Calculated properties

## ceria (CeO₂) (space group Fm3̄m, No. 225), (001) biaxial strain, ε = +1.5%
LDA results
hole mass (harmonic mean over directions): 1.419 m_e

## tetragonal YC2 (space group I4/mmm), -1% uniaxial strain along [001]
GGA-PBEsol results
resistivity times mean free path, ρλ (in the basal plane): 11.84 10⁻¹⁶ Ω m²
resistivity times mean free path, ρλ (along c): 8.027 10⁻¹⁶ Ω m²
energy relative to the unstrained cell: 2.113 meV/atom
uniaxial stress, positive in tension: -5.238 GPa

## KLuS2 (space group R-3m)
GGA-PBEsol results
elastic Debye temperature: 296.3 K

## cooperite (PtS), uniaxial strain ∥ [001]: +1.5%
HSE06@PBE results
calculated smallest direct gap: 1.462 eV
observed: unstrained PtS (P42/mmc): band gap 0.64 eV (thermal gap)

## hexagonal LaGa₂ (space group P6/mmm, No. 191)
GGA-PBE results
remark: doubtful: it includes the strain energy of another functional's geometry
formation energy: -0.70 eV/atom
observed: formation enthalpy -207.6 kJ/mol, or -0.7172 eV/atom (298 K, direct synthesis calorimetry)

## geikielite (MgTiO₃) (space group R3̄, No. 148)
GGA-PBEsol results
shear modulus (Hill average): 89.96 GPa
Young's modulus (Hill average): 230.5 GPa
elastic constant C11: 331.4 GPa
elastic constant C12: 144.7 GPa
elastic constant C13: 93.52 GPa

## CrB-type NiB, at p = 3 GPa
LDA results
density of states within about 0.2 eV of the Fermi level: 0.270 states/eV per atom
mean Fermi velocity: 4.944 10⁵ m/s

## Pb (space group Fm-3m)
GGA-PBE results
bulk modulus: 40 GPa
observed: bulk modulus 44 GPa (approximate value)

## tetragonal MgHg₂S₃ (space group I4̄m2, No. 119)
GGA-PBEsol results
formation energy: -0.58 eV/atom

## rhombohedral GaBAs₂ (space group R3m, No. 160), (0001) biaxial strain, ε = -2.25%
PBE+D4 results
energy relative to the unstrained cell: 12.40 meV/atom
mean in-plane stress, positive in tension: -4.918 GPa

## cubic NaAu₂Sb (space group Fm3̄m, No. 225)
SevenNet-l3i5 (machine-learned potential) results
longitudinal speed of sound in a polycrystal: 2.459 km/s
transverse speed of sound in a polycrystal: 0.576 km/s
elastic Debye temperature: 70.95 K

## fluorite-type GeO₂
revPBE+D3(BJ) results
energy relative to the rutile structure: 652.7 meV/atom

## tetragonal HfZrN₂ (space group P4/mmm, No. 123)
r²SCAN results
density of states within about 0.2 eV of the Fermi level: 0.307 states/eV per atom
mean Fermi velocity: 10.21 10⁵ m/s
shear modulus (Hill average): 161.7 GPa
Young's modulus (Hill average): 405.1 GPa
elastic constant C11: 479.7 GPa
elastic constant C12: 215.5 GPa

## layered LiRhO2 (space group R-3m)
GGA-PBEsol results
mean electron effective mass: 1.06 m_e

## rhombohedral YScAl₂N₄ (space group R3̄m, No. 166)
GGA-PBE results
calculated smallest direct gap: 1.582 eV

## CoAgAl3 (space group P3m1)
PET-OMat-S (machine-learned potential) results
shear modulus (Hill average): 61.36 GPa
Young's modulus (Hill average): 155.3 GPa
elastic constant C11: 186.3 GPa
elastic constant C12: 76.15 GPa
elastic constant C13: 65.02 GPa
elastic constant C33: 209.9 GPa